Calculated properties

| compound | space group | case | method | remark | top optical phonon [cm-1] | measured |
|---|---|---|---|---|---|---|
| Ta2V4C3N3 | #156 | - | DFT-PBEsol | without LO-TO splitting | 747 | - |
| Sn3S2Se | #71 | - | DFT-r2SCAN | without LO-TO splitting | 188 | - |
| zinc selenide | #186 | in the ZnS lattice | DFT-r2SCAN | without LO-TO splitting | 294 | unstrained ZnSe (zinc blende, F-43m): highest zone-centre phonon = 205 cm⁻¹ (powder, 300 K, Raman scattering) |
| LaPb2 | I41/amd | - | DFT-PBEsol | without LO-TO splitting | 129 | - |
| LaYCuZn | #99 | - | DFT-PBEsol | without LO-TO splitting | 147 | - |
| Ga4AlBN6 | #146 | pressurized to 8 GPa | PET-OMAD-S (machine-learned potential) | without LO-TO splitting | 817 | - |
| NiPdIn4 | #123 | - | PET-OMat-S (machine-learned potential) | without LO-TO splitting | 171 | - |
| Cs2HgI | #63 | - | DFT-PBEsol | without LO-TO splitting | 78 | - |
| wurtzite beryllium sulfide | - | - | DFT-r2SCAN | without LO-TO splitting | 610 | - |
| MoNi2Cu | #123 | - | DFT-PBEsol | without LO-TO splitting | 281 | - |
| monoclinic HfO2 | P21/c | - | DFT-r2SCAN | without LO-TO splitting | 770 | highest zone-centre phonon = 773 cm⁻¹ (Raman scattering) |
| BaPt2Zn2 | I4/mmm | at 3 GPa | DFT-PBEsol | without LO-TO splitting | 184 | - |
| InGa3As4 | #25 | +0.5% biaxial strain parallel to (010) | HISS | without LO-TO splitting | 275 | - |
| Al2NP | R3m | -3% biaxial strain in the (0001) plane | DFT-PBEsol | without LO-TO splitting | 644 | - |
| Mg2OS | #59 | - | DFT-r2SCAN | without LO-TO splitting | 620 | - |
| Ni2CuGa | I4/mmm | - | PET-OMat-S (machine-learned potential) | without LO-TO splitting | 265 | - |
| YGa | Cmcm | - | SevenNet-0 (machine-learned potential) | without LO-TO splitting | 182 | - |
| Nb2Pd | #129 | pressurized to 2 GPa | CHGNet 0.3.0 (machine-learned potential) | without LO-TO splitting | 162 | - |
| germanium disulfide | #122 | under uniaxial strain of +1.2% in the [110] direction | DFT-r2SCAN | without LO-TO splitting | 404 | - |
| Co2AlSi | #225 | +0.8% biaxial strain parallel to (110) | MACE-MPA-0 (machine-learned potential) | without LO-TO splitting | 359 | - |
| MgRhAgGa | F-43m | - | HSE12s | without LO-TO splitting | 276 | - |
| NaAlTe2 | #122 | in the AgAlTe2 lattice | DFT-PBEsol | without LO-TO splitting | 355 | - |
| OsIr7 | Fm-3m | - | DFT-PBEsol | without LO-TO splitting | 196 | - |
| Ti4PtAg | #65 | - | DFT-r2SCAN | without LO-TO splitting | 311 | - |
| rhombohedral lanthanum aluminate | - | +0.8% biaxial strain parallel to (10-10) | DFT-r2SCAN | without LO-TO splitting | 759 | - |
| In7AlAs8 | #216 | - | DFT-r2SCAN | without LO-TO splitting | 315 | - |
| GaAl2B2N5 | #160 | - | DFT-PBEsol | without LO-TO splitting | 1172 | - |
| beryllium oxide | #216 | pressurized to 8 GPa | DFT-r2SCAN | without LO-TO splitting | 740 | BeO (bromellite, P63mc) at ambient pressure: highest zone-centre phonon = 1097 cm⁻¹ (Raman) |
| Sc2Sn | #194 | - | HISS | without LO-TO splitting | 253 | - |
| Zn2Cd3S3Te2 | R3m | - | PET-OMat-S (machine-learned potential) | without LO-TO splitting | 292 | - |
| IrIn6 | #123 | -2% biaxial strain parallel to (001) | DFT-r2SCAN | without LO-TO splitting | 165 | - |
| 2H-SiGe | - | +3.6% [11-20]/[0001] shear strain | DFT-HSE06 | without LO-TO splitting | 420 | Si0.5Ge0.5 (diamond-type random alloy, Fd-3m): highest zone-centre phonon = 490 cm⁻¹ (film, 300 K, Raman scattering) |